C40 CrSi2 (P6222): theory against experiment

### Lattice constant a
| source | value | notes |
|---|---|---|
| DFT (LDA) | 4.335 Å | calculated |
| vdW-DF3-opt2 | 4.396 Å | calculated |
| PBE0 | 4.346 Å | calculated |
| DFT-PBE | 4.406 Å | calculated |
| BLYP | 4.483 Å | calculated |
| RPBE | 4.431 Å | calculated |
| revPBE | 4.425 Å | calculated |
| DFT-PBEsol | 4.367 Å | calculated |
| DFT-r2SCAN | 4.366 Å | calculated |
| DFT-HSE06 | 4.348 Å | calculated |
| r²SCAN-L | 4.38 Å | calculated |
| SCAN | 4.368 Å | calculated |
| MS2 | 4.378 Å | calculated |
| B3LYP | 4.408 Å | calculated |
| measured | 4.431 Å | C40 type, 298 K |
| measured | 4.42 Å | γ hP9 |
| measured | 4.424 Å | single crystal, XRD |

### Direct gap
| source | value | notes |
|---|---|---|
| BEEF-vdW | 0.56 eV | calculated |
| DFT-HSE06 | 1.61 eV | calculated |
| r²SCAN+rVV10 | 0.79 eV | calculated |
| mBJ | 0.73 eV | calculated |
| DFT (LDA) | 0.51 eV | calculated |
| PBE0 | 2.33 eV | calculated |
| revPBE+D3 | 0.61 eV | calculated |
| DFT-PBEsol | 0.53 eV | calculated |
| GW (G0W0 from HSE06) | 1.06 eV | calculated |
| GW (G0W0 from PBE) | 0.68 eV | calculated |
| r²SCAN50 | 4.33 eV | calculated |
| DFT-r2SCAN | 0.79 eV | calculated |
| DFT-PBE | 0.53 eV | calculated |
| MS0 | 1.10 eV | calculated |
| measured | 0.67 eV | smallest direct gap, optical absorption |

### Poisson's ratio
| source | value | notes |
|---|---|---|
| MACE-MPA-0 (machine-learned potential) | 0.225 | calculated |
| DFT-PBEsol | 0.187 | calculated |
| DFT-PBE | 0.182 | calculated |
| PW91 | 0.189 | calculated |
| PET-OMAD-S (machine-learned potential) | 0.214 | calculated |
| DFT-r2SCAN | 0.183 | calculated |
| measured | 0.16 | single crystal |
| measured | 0.18 | - |

### Lattice thermal conductivity at 300 K
| source | value | notes |
|---|---|---|
| Boltzmann equation in the hybrid HSE06, by the Boltzmann equation in HSE06 | 28.1 W/(m K) | calculated |
| PET-OMat-S (machine-learned potential) | 19.66 W/(m K) | calculated |
| PET-OMAD-S+D3(BJ) (machine-learned potential) | 30.1 W/(m K) | calculated |
| Boltzmann equation in r²SCAN | 28.3 W/(m K) | calculated |
| DFT-PBEsol | 25.26 W/(m K) | calculated |
| Boltzmann equation in PET-MAD, on a structure that the potential relaxed and DFT didn't, by the Boltzmann equation in a learned potential | 19.14 W/(m K) | calculated |
| DFT-r2SCAN | 27.62 W/(m K) | calculated |
| measured | 11.7 W/(m K) | thermal conductivity, polycrystal, 94% dense, 300 K, less the electrons' part, laser flash |
| measured | 10.6 W/(m K) | thermal conductivity, 293 K |
| measured | 6 W/(m K) | thermal conductivity, ceramic, 298 K, pressed and sintered |
| measured | 6.28 W/(m K) | thermal conductivity |

### Density
| source | value | notes |
|---|---|---|
| r²SCANh | 5.24 g/cm³ | calculated |
| DFT-PBE | 5.04 g/cm³ | calculated |
| DFT (LDA) | 5.28 g/cm³ | calculated |
| r²SCAN+rVV10 | 5.19 g/cm³ | calculated |
| DFT-PBEsol | 5.167 g/cm³ | calculated |
| DFT-r2SCAN | 5.17 g/cm³ | calculated |
| DFT-HSE06 | 5.234 g/cm³ | calculated |
| measured | 4.98 g/cm³ | 300 K |

### Volume
| source | value | notes |
|---|---|---|
| DFT-HSE06 | 11.44 Å³/atom | calculated |
| SevenNet-0 (machine-learned potential) | 11.89 Å³/atom | calculated |
| revTPSS | 11.55 Å³/atom | calculated |
| DFT-PBEsol | 11.59 Å³/atom | calculated |
| DFT-r2SCAN | 11.58 Å³/atom | calculated |
| rVV10 | 11.98 Å³/atom | calculated |
| rSCAN | 11.62 Å³/atom | calculated |
| optB86b-vdW | 11.82 Å³/atom | calculated |
| MS1 | 11.66 Å³/atom | calculated |
| DFT (LDA) | 11.35 Å³/atom | calculated |
| PET-OMAD-S (machine-learned potential) | 11.6 Å³/atom | calculated |
| WC | 11.7 Å³/atom | calculated |
| PBE0 | 11.41 Å³/atom | calculated |
| revPBE | 12.03 Å³/atom | calculated |
| measured | 12.02 Å³/atom | diffraction |